Simulation summary

SevenNet-0 (machine-learned potential) gives Li3AsO4 [I4/mmm] an average volume per atom of 8.8 Å^3/atom. SevenNet-0 (machine-learned potential) gives LaLuAl2O6 [Pmma] an average volume per atom of 10.6 Å^3/atom. LDA gives rhombohedral SnPbSTe [R3m] an average volume per atom of 35.6 Å^3/atom. r²SCAN predicts that rhombohedral SnGe2Si2 [R3m] (at 4 GPa) has an average volume per atom of 22.8 Å^3/atom. SevenNet-l3i5 (machine-learned potential) predicts that orthorhombic KAgH2O2 [Amm2] has an average volume per atom of 14.0 Å^3/atom. PBEsol predicts that TiNbGe2Si2 [C2] (-0.5% uniaxial strain along [100]) has an average volume per atom of 14.8 Å^3/atom. MACE-MPA-0+D3(BJ) (machine-learned potential) predicts that orthorhombic BeBrCl [Pbam] (-1% uniaxial deformation along [001]) has an average volume per atom of 25.1 Å^3/atom. PET-OMAD-S (machine-learned potential) gives monoclinic ScSbSTe2 [Cm] an average volume per atom of 27.7 Å^3/atom. PBEsol predicts that Co3Ru [P-6m2] has an average volume per atom of 11.3 Å^3/atom. When Ru (P63/mmc) is measured, the volume is 13.55 Å³/atom (diffraction). r²SCAN+rVV10 gives Ru [Fm-3m] an average volume per atom of 13.5 Å^3/atom. PET-OMAD-S (machine-learned potential) gives zinc-blende SnGe an average volume per atom of 28.5 Å^3/atom. PET-MAD-S 1.6 (machine-learned potential) predicts that Cd4SSe2Te [P3m1] (P3m1 order with 20% unlike pairs) has an average volume per atom of 29.4 Å^3/atom.